First-principles data

Q: What does hybrid DFT (HSE06) give for needle-like HfSe3Sr in Pnma?
A: The calculated VBM–CBM gap is 0.89 eV.

Q: What does hybrid DFT (HSE06) give for CI12Zr6 in R-3?
A: The calculated VBM–CBM gap is 0.62 eV.

Q: What does r2SCAN+rVV10 give for O6Te2Ti in P3?
A: The calculated VBM–CBM gap is 3.16 eV.

When BeAl2O4 (chrysoberyl, Pnma) is measured, the band gap is 9.0 eV (single crystal).
Q: What does hybrid DFT (HSE06) give for BeAl2O4 in P63mc?
A: The calculated VBM–CBM gap is 8.62 eV.

Q: What does r2SCAN0 give for CaHf2O6Sr in Imm2?
A: The calculated VBM–CBM gap is 6.93 eV.

Task: estimate the r2SCAN+U result for CrHO6Si2 in C2.
Answer: calculated VBM–CBM gap 3.62 eV

Q: What does hybrid DFT (HSE06) give for AgAu2IS in P2_1?
A: The calculated VBM–CBM gap is 1.91 eV.

In experiments on Bi2Ge3Te6 (R-3m), the band gap is 0.24 eV (0 K).
Q: What does evGW0 give for Bi2Ge3Te6 in R-3m?
A: The calculated VBM–CBM gap is 0.94 eV.

Q: What does DFT (r2SCAN) give for Li2MgS2 in P3m1?
A: The calculated VBM–CBM gap is 3.86 eV.

Task: estimate the DFT (r2SCAN) result for Al3RhSc2 in Cmcm.
Answer: calculated VBM–CBM gap 0.00 eV

Task: estimate the r2SCAN+U result for ClHMnO in P6_3mc.
Answer: calculated VBM–CBM gap 3.58 eV

Task: estimate the hybrid DFT (HSE06) result for Si3H3OBr7·2H2O in P1.
Answer: calculated VBM–CBM gap 5.42 eV

When InS (orthorhombic, Pnnm) is measured, the band gap is 2.11 eV (single crystal, 10 K, optical absorption).
Task: estimate the DFT (PBE) result for InS in Pccn.
Answer: calculated VBM–CBM gap 1.55 eV

Task: estimate the r2SCAN+rVV10 result for Au2Ba3Sb4Zn2 in P-3m1.
Answer: calculated VBM–CBM gap 0.00 eV

Task: estimate the r2SCAN+rVV10 result for CdF4Rb2 in I4/mmm.
Answer: calculated VBM–CBM gap 4.56 eV

Q: What does hybrid DFT (HSE06) give for Ba2MgO6Pu in Fm-3m?
A: The calculated VBM–CBM gap is 2.72 eV.